According to LDA+SOC, TaSi2C3 (P3m1) (remark: doubtful: it includes the strain energy of another functional's geometry) has a formation energy of 0.02 eV per atom.
According to PBEsol, MgCd2Zn3S6 (Pmm2) has a transverse speed of sound in a polycrystal of 2.425 km/s and an elastic Debye temperature of 291.8 K.
At the PET-OMAD-S (machine-learned potential) level, Ga3AlP3Sb (R3m) shows a shear modulus (Hill average) of 39.44 GPa, a Young's modulus (Hill average) of 99.65 GPa, an elastic constant C11 of 130.9 GPa, an elastic constant C12 of 45.20 GPa, an elastic constant C13 of 35.21 GPa and an elastic constant C33 of 138.8 GPa.
According to WC, YNiSb (P63/mmc) (remark: doubtful: the k-mesh, or the interpolation on it, may be too coarse) has a density of states within about 0.2 eV of the Fermi level of 0.443 states/eV per atom.
According to SevenNet-l3i5 (machine-learned potential), YScRhNi (F-43m) has a volume of 18.4 Å³ per atom.
According to HLE17, MgCuN (P42/mmc) has a hole mass (harmonic mean over directions) of 0.334 m_e.
According to HISS, Nb4RuMo3 (P4/mmm) has a theoretical band gap of 0.00 eV.
According to PBEsol, TaVC2 (Pmmn) has a formation energy of -0.56 eV per atom.
According to MACE-MPA-0 (machine-learned potential), Ba3TiS4O (R3m) has a bulk modulus of 45 GPa.
At the r2SCAN level, BNbO4 (I-4) shows a formation energy of -2.64 eV per atom.
At the r²SCAN+rVV10 level, MoNi5 (Cmmm) shows a formation energy of 0.01 eV per atom.
According to WC, Nb5Ru (P4/mmm) (+0.8% axial strain in the [100] direction) has a density of states within about 0.2 eV of the Fermi level of 0.808 states/eV per atom.
According to TASK, CaCdSn2O6 (Imm2) has a mean electron effective mass of 0.30 electron masses.
At the PBEsol+D3(BJ) level, Sr4Ga6O12Te (I-43m) (remark: doubtful: it includes the strain energy of another functional's geometry) shows a formation energy of -2.25 eV per atom.
According to PBEsol, Au6TaNbS8 (P-4m2) has a hole mass (harmonic mean over directions) of 0.487 m_e, a shear modulus (Hill average) of 21.37 GPa, a Young's modulus (Hill average) of 54.81 GPa, an elastic constant C11 of 68.79 GPa, an elastic constant C12 of 37.95 GPa and an elastic constant C13 of 19.18 GPa.
At the LDA level, Hf3Pt2Au (P4/mmm) shows a theoretical band gap of 0.00 eV.
At the HSE06 level, Mg2CdO3 (P-3m1) shows a theoretical smallest direct gap of 3.635 eV.
According to r2SCAN, SrGa4O7 (C2/c) (+0.75% uniaxial strain along [010]) has a lattice constant a of 13.45 Å, a lattice constant b of 9.283 Å, a lattice constant c of 5.703 Å, a density of 4.638 g/cm³, a mean distance to the nearest neighbour of 1.879 Å and a shortest distance from Ga to its first shell of neighbours of 1.801 Å. In the lab, SrGa4O7 (C2/c) shows a = 13.462, b = 9.22, c = 5.708 Å (powder XRD, on the paper's own axes).
According to r2SCAN, Ti2TaLi (P4/mmm) (with the lattice vectors of Ti2TaZn) has a density of states within about 0.2 eV of the Fermi level of 1.329 states/eV per atom, a mean Fermi velocity of 2.532 10⁵ m/s, a Drude plasma energy (mean over directions) of 4.292 eV, a Drude plasma energy (in the basal plane) of 4.562 eV, a Drude plasma energy (along c) of 3.695 eV and a resistivity times mean free path, ρλ (mean over directions) of 8.791 10⁻¹⁶ Ω m².
According to PBEsol, Pb2CdSn2S5 (R-3m) has a formation energy of -0.51 eV per atom.
According to r2SCAN, MgPb2SnSe3S (Pm) has a mean distance from S to its 6 nearest neighbours of 2.939 Å and a mean distance from Se to its 6 nearest neighbours of 3.003 Å.
At the HSE06 level, Ni5In (C2/m) (remark: doubtful: the cell isn't fully relaxed) shows a volume of 13.0 Å³ per atom.
According to PBEsol, Y2HfZrN2O4 (C2) (with the lattice vectors of La2HfZrN2O4) (remark: without LO-TO splitting) has a highest zone-center phonon frequency of 764 cm⁻¹.
At the r2SCAN level, BaMg2S3 (Immm) shows a volume of 23.2 Å³ per atom.
At the PBEsol level, α-Ti (P63/mmc) (+0.5% uniaxial strain along [11-20]) (remark: without LO-TO splitting) shows a highest zone-center phonon frequency of 194 cm⁻¹.
According to LDA, PdCd2 (P-3m1) has a bulk modulus of 108 GPa.
According to HSE06, TaNbMoPd (F-43m) has a theoretical band gap of 0.00 eV.
At the LDA level, MgHg3Se4 (P-43m) (remark: doubtful: it includes the strain energy of another functional's geometry) shows an energy of mixing from MgSe and HgSe in the F-43m structure of 13.00 meV/atom.
At the PBEsol level, Sr2Ir3Au (R-3m) (remark: without LO-TO splitting) shows a highest zone-center phonon frequency of 194 cm⁻¹.
At the r²SCAN+rVV10 level, LaPtSn (P-6m2) (-1.2% biaxial strain in the (11-20) plane) shows a density of states within about 0.2 eV of the Fermi level of 0.415 states/eV per atom, a mean Fermi velocity of 4.989 10⁵ m/s, an energy relative to the unstrained cell of 2.028 meV/atom and a mean in-plane stress, positive in tension of -1.080 GPa.
At the MACE-MPA-0 (machine-learned potential) level, TaIrPtAl (R3m) (remark: doubtful: it relaxed to a cell whose proportions differ from the given one's by over 8%) shows a highest zone-centre vibration of the computed cell of 315.7 cm⁻¹.
According to BEEF-vdW, RuPd3 (Pm-3m) has a density of states within about 0.2 eV of the Fermi level of 1.677 states/eV per atom, a mean Fermi velocity of 3.081 10⁵ m/s, a shear modulus (Hill average) of 80.36 GPa, a Young's modulus (Hill average) of 209.7 GPa, an elastic constant C11 of 247.9 GPa and an elastic constant C12 of 144.5 GPa.